Calculated properties

With rVV10, we obtain for AgNCO in P2_1/m, no. 11 a calculated electronic band gap of 2.81 eV.

With SCAN, we obtain for BePbPAs in I2_12_12_1, no. 24 (remark: doubtful: the gap is so narrow that the bands may be crossed or inverted) a calculated electronic band gap of 0.05 eV.

Calculations on ordered In0.25Al0.75Se in P6_3mc, no. 186 (under 1.5 GPa) with DFT (LDA) yield a calculated electronic band gap of 0.72 eV.

Calculations on ordered Hf0.5Zr0.5SnSe4 in I-4m2, no. 119 (at the lattice parameters of HfZrSn2S8) with hybrid DFT (HSE06) yield a calculated electronic band gap of 1.57 eV.

Calculations on MnRhPtAu in Pmmm, no. 47 with DFT (r2SCAN) yield a calculated electronic band gap of 0.00 eV.

With WC, we obtain for ordered Sn0.1Si0.3Ge0.6 in Cm, no. 8 (shear strain of +1.12% between the [010] and [100] directions) a calculated electronic band gap of 0.16 eV.

Calculations on SrGe2Br6 in C2/m, no. 12 with DD-RSH-CAM yield a calculated electronic band gap of 4.02 eV.

With TM, we obtain for Cu2SiS3 in Imm2 a calculated electronic band gap of 0.30 eV. As measured, Cu2SiS3 (Cc) has a band gap of 2.56 eV (powder).